First-principles data

PBEsol+D3 predicts that ordered Mg0.75Hg0.25Te [P-43m, cubic] (P = 6 GPa) has an average volume per atom of 30 A^3/atom.
HSE06 predicts that LiSc2TaO6 [R3] (+1.5% biaxial strain in the (0001) plane) has an average volume per atom of 12 A^3/atom.
r2SCAN gives ordered CuIn0.5Ga0.5SeS [Fmm2, orthorhombic] an average volume per atom of 21 A^3/atom.
r²SCAN+D3(BJ) gives Sn3Se4Te2 [P3m1, trigonal] an average volume per atom of 28 A^3/atom.
PET-OMAD-S (machine-learned potential) predicts that IrPt3 [Pmmm, orthorhombic] has an average volume per atom of 15 A^3/atom.
r2SCAN predicts that Au2AgCuIn2 [C2, monoclinic] has an average volume per atom of 18 A^3/atom.
SevenNet-l3i5+D3(BJ) (machine-learned potential) predicts that MgCd5S2Te4 [P3m1, trigonal] (P = 6 GPa) has an average volume per atom of 28 A^3/atom.
PBE0 predicts that CuInSSe [I212121, orthorhombic] has an average volume per atom of 23 A^3/atom.
HSE06+D3(BJ) gives SiP [R-3m] (at 1.5 GPa) an average volume per atom of 19 A^3/atom. When SiP (Cmc21) at ambient pressure is measured, the volume is 20.64 Å³/atom (293 K, diffraction).
PBEsol gives Y4Cu4O4SSe3 [P4mm, tetragonal] an average volume per atom of 16 A^3/atom.
PBEsol gives MgYScPt2 [I-4m2, tetragonal] ((001) in-plane biaxial strain of +1.5%) an average volume per atom of 21 A^3/atom.
GFN1-xTB (tight binding) gives HgAg2I4 [I-42m] an average volume per atom of 38 A^3/atom. Experiment gives HgAg2I4 (I-4) a volume of 36.01 Å³/atom (diffraction).
rSCAN gives Pb4SeTe3 [P4/mmm] an average volume per atom of 33 A^3/atom.
r²SCAN+D4+SOC gives Cu2ZnSiS2Te2 [C2, monoclinic] an average volume per atom of 22 A^3/atom.
PBEsol predicts that Ca4LaB3O10 [Cm, monoclinic] (P = 10 GPa) has an average volume per atom of 12 A^3/atom. Experiment gives Ca4LaB3O10 (Cm) at ambient pressure a volume of 13.01 Å³/atom (diffraction).
r2SCAN predicts that ZrNiSb [P63mc] has an average volume per atom of 18 A^3/atom.